First-principles data

Q: What does DFT (PBEsol) give for ordered PbHf0.5Ti0.5O3 (space group No. 25) (remark: without LO-TO splitting)?
A: The highest-frequency Γ mode without LO–TO splitting is 725 cm-1.

Q: What does DFT (PBEsol) give for CsNbF6 (space group R-3) (-0.5% uniaxial strain along [0001])?
A: The unit cell dimension a is 7.985 Å, the unit cell dimension c is 8.093 Å, the volumetric mass density is 3.788 g/cm3, the mean NN distance is 2.056 Å, the smallest first-neighbour distance of niobium is 1.905 Å and the longest Nb–neighbour distance in the first coordination sphere is 1.905 Å.
As measured, unstrained CsNbF6 (R-3) has a = 7.866, c = 8.162 Å (diffraction).

Q: What does DFT-LDA give for lanthanum hexaboride (LaB6) (space group No. 221)?
A: The calculated bandgap is 0.00 eV.

Task: estimate the HSE06 hybrid DFT result for GeSi2O6 (space group No. 5).
Answer: calculated bandgap 6.69 eV

Task: estimate the r2SCAN meta-GGA result for ZrSiO4 (space group F-43m) (-1.5% biaxial strain in the (110) plane, other dimensions held).
Answer: lowest q = 0 optical phonon frequency ν_opt (minus sign if imaginary) -102.4 cm-1

Q: What does WC give for KSbV2O8 (space group No. 148) (remark: doubtful)?
A: The harmonic average of the effective mass of holes over crystal directions is 5.515 m_0.

Q: What does DFT (PBEsol) give for a sheet of BiSbS3?
A: The electron affinity (EA) is 5.27 eV.

Task: estimate the PET-OMAD-S (machine-learned potential) result for HfMoSi (space group No. 46).
Answer: formation energy per atom -0.59 eV per atom

Task: estimate the DFT (PBEsol) result for Sr2TiNbSe6 (space group P-3m1).
Answer: total DOS at the Fermi energy 0.163 states/eV per atom

Task: estimate the MACE-MPA-0 (machine-learned potential) result for Sc3YB2N6 (space group No. 8).
Answer: lowest q = 0 optical phonon frequency ν_opt (minus sign if imaginary) -30.53 cm-1

Q: What does HSE06@PBE give for α-quartz GeO2 (space group P3221)?
A: The calculated smallest direct gap is 5.133 eV.
As measured, it has a band gap of 6.6 eV (hexagonal, quartz type).

Q: What does r2SCAN meta-GGA give for InAg3O2 (space group No. 67)?
A: The longest Ag–neighbour distance in the first coordination sphere is 2.107 Å.

Q: What does DFT-LDA give for In2Ga3As5 (space group R3m)?
A: The formation energy per atom is -0.25 eV per atom.

Task: estimate the HSE06@PBE result for LaYAl2O6 (space group No. 123) (at 7.5 GPa).
Answer: calculated bandgap 4.90 eV

Q: What does DFT (PBEsol) give for SnSi6C7 (space group R3m)?
A: The volume is 11.1 Å³/atom.

Task: estimate the SevenNet-0 (machine-learned potential) result for In3Na5O4 (space group No. 12).
Answer: lowest q = 0 optical phonon frequency ν_opt (minus sign if imaginary) -68.18 cm-1

Task: estimate the PET-OMAD-S (machine-learned potential) result for gallium(II) selenide (GaSe) (space group No. 194) (+1% biaxial strain in the (11-20) plane).
Answer: E_strain 1.322 meV per atom and mean in-plane stress σ∥ (positive = tensile) 1.060 GPa

Task: estimate the DFT (PBE) result for EuZn2PAs (space group No. 156).
Answer: largest atomic spin magnetic moment 6.564 μB

Task: estimate the PET-OMat-S (machine-learned potential) result for PdSn (space group No. 221).
Answer: formation energy per atom -0.36 eV per atom

Q: What does SevenNet-l3i5 (machine-learned potential) give for CdMnTe2 (space group No. 164) (remark: not the ground state)?
A: The volume is 26.5 Å³/atom.

Task: estimate the DFT (PBEsol) result for ordered Hf0.5Zr0.25Ti0.25O2 (space group No. 8) (at 8 GPa).
Answer: electron effective mass m* 0.92 m_0

Q: What does PBE+D3(BJ) give for BiSbSe3 (space group No. 160) (+1% biaxial strain in the (0001) plane, other dimensions held) (remark: without LO-TO splitting)?
A: The highest-frequency Γ mode without LO–TO splitting is 188 cm-1.

Q: What does DFT (PBE) give for Ba2TiVS6 (space group No. 164) (+1% biaxial strain in the (0001) plane) (remark: doubtful)?
A: The near-Fermi-level density of states (DOS, window half-width ≈ 0.2 eV) is 0.339 states/eV per atom and the spin polarisation in the vicinity of the Fermi level is 34.53 %.

Q: What does WC give for CaZn3O4 (space group No. 38)?
A: The Hill-averaged shear modulus GH is 20.35 GPa, the Young's modulus (Voigt–Reuss–Hill average) is 57.81 GPa, the Hill-averaged Poisson ratio is 0.420, the vL (polycrystal) is 5.656 km s⁻¹ and the transverse wave speed cT in a polycrystalline solid is 2.095 km s⁻¹.